Calculated properties

formula, space group, system, theory, remark, result, measured
bismuth sulfide bromide, "P21/m, #11", -, r²SCAN+D3(BJ), without LO-TO splitting, highest optical phonon frequency at Γ 260 1/cm, "BiSBr (Pnma): highest zone-centre phonon 287 cm⁻¹ (at room temperature, by Raman spectroscopy, on crystals)"
Ti-Mo-Ni-Al compound TiMoNiAl, "F-43m, #216", -, HSE06, -, average volume per atom 14 Å^3/atom, -
SrSi4O9, "C2, #5", -, MACE-MPA-0 (machine-learned potential), -, shear modulus (VRH average) 80.67 GPa; Young's modulus E in the Hill approximation 204.3 GPa; Poisson's ratio (Voigt–Reuss–Hill average) 0.266; longitudinal sound speed in the polycrystalline material 8.372 km s⁻¹; vt (polycrystal) 4.725 km s⁻¹; Debye temperature ΘD from the average sound velocity 697.5 K, -
ordered ZnAl0.5Ga0.5PO, "Pc, #7", -, r²SCAN0, doubtful: it includes the strain energy of another functional's geometry, ΔE_mix vs. Pca21 ZnGaPO and Pca21 ZnAlPO 0.367 meV per atom, -
Ag2HgSiSe4, "Pmn21, #31", keeping the Ag2HgSiS4 lattice, PBEsol, -, lowest zone-center optical phonon frequency (negative if imaginary) -26.23 1/cm, -
Sr2BN2Br, "R-3m, #166", -, PBEsol, without LO-TO splitting, highest optical phonon frequency at Γ 1734 1/cm, -
Nb3W3Mo3MnFe2, "Imm2, #44", -, HSE06, -, theoretical energy gap 0.0 eV, -
omega-phase niobium metal, -, -, PET-OMAD-S (machine-learned potential), without LO-TO splitting, highest optical phonon frequency at Γ 174 1/cm, -
LaLuAg2Cu2Zn6, Imm2, -, PBEsol, -, formation energy per atom -0.3 eV per atom, -
FrK3I4 (francium potassium iodide), "Cmmm, #65", -, r²SCAN+D3(BJ)-ATM, -, average volume per atom 48 Å^3/atom, -
K2PI5, "I4mm, #107", -, LDA, -, effective mass of electrons 0.41 m_e, -
TiGe (titanium germanide), "Pnma, #62", -, v2-sregTM, -, DOS within ~0.2 eV of EF 0.309 states/eV per atom, -
RbCuC2, P4/mmm, -, HSE06, -, average volume per atom 26 Å^3/atom, volume 24.47 Å³/atom (diffraction)
BaMgS2 (barium magnesium sulfide), "Pmmn, #59", -, vdW-DF3-opt1, -, effective mass of electrons 0.49 m_e, -
Pb2CdSnTe4 (lead cadmium tin telluride), "P4mm, #99", -2.4% biaxial (110) strain at constant perpendicular cell length, optPBE-vdW, -, DOS within ~0.2 eV of EF 0.114 states/eV per atom; energy difference ΔE with respect to the unstrained lattice 14.52 meV per atom; average of the two in-plane principal stresses (tension taken as positive) -3.016 GPa, -
Mg2Al2S3Te2, "P-3m1, #164", "biaxial ε∥ = -2.4%, (0001) plane", MACE-MPA-0+D3(BJ) (machine-learned potential), -, lowest zone-center optical phonon frequency (negative if imaginary) 30.90 1/cm, -